Compound  Symmetry  experimental value  Theory  Remark  Result
BaMn2P2  I4/mmm  Debye temperature = 348 K (ThCr2Si2-type tetragonal, single crystal, calorimetric, low-temperature heat capacity)  PBE+D3  -  longitudinal sound speed 5.33 km/s; vT 3.02 km/s; Debye temperature (ΘD) 377 K
NdGaO3  Pnma  Debye temperature = 514.2 K (77 K, from elastic constants, ultrasonic elastic constants)  BEEF-vdW  -  longitudinal sound speed 5.96 km/s; vT 3.23 km/s; Debye temperature (ΘD) 465 K
tetragonal spinel LiZnNbO4  P4_322  -  PBEsol  -  high-frequency dielectric constant 4.61
L21 Ru2MnGa  -  -  vdW-DF-cx  -  volume 13 Å^3/atom
CuSe3Br  Pmna  -  RPBE  it relaxed far from the starting structure  compression modulus 12 GPa
corundum-type Ti2O3  R-3c  volume = 10.53 Å³/atom (diffraction)  HSEsol  -  volume 10 Å^3/atom
LuMnO3  P63cm  -  HSEsol  -  elastic stiffness coefficient c33 384 GPa; elastic stiffness coefficient c44 112 GPa; elastic stiffness coefficient c66 61.7 GPa
orthorhombic HoCoO3  -  -  revPBE+D3  -  formation energy -2.3 eV/atom
FeSi-type PdGa  -  a = 4.89 Å (FeSi type)  LAK  -  a-axis length 5.001 Å
Cr2GeC MAX phase  P63/mmc  -  r²SCANh  -  volume 12 Å^3/atom
orthorhombic CuGeO3  Pmma  -  r²SCAN+D3  -  spin magnetic moment of Cu 0.69 μ_B
inyoite (CaB3O3(OH)5·4H2O)  -  -  AM05  it relaxed far from the starting structure  compression modulus 30 GPa
LaOBr  P4/nmm  -  PBE  it relaxed far from the starting structure  formation energy -3.0 eV/atom
Bi7O5F11  C2  a = 13.524, b = 5.529, c = 9.189 Å (293 K, powder X-ray diffraction, on the paper's own axes)  PBE+D3  -  a-axis length 13.533 Å; b-axis lattice constant 5.584 Å; c-axis lattice parameter 9.245 Å; β 95.90 °
rutile MgF2  P4_2/mnm  bulk modulus = 102 GPa (298 K)  revPBE+D3  -  compression modulus 93 GPa
wurtzite InN  -  bulk modulus = 125 GPa (wurtzite, X-ray diffraction)  HSE06  -  compression modulus 144 GPa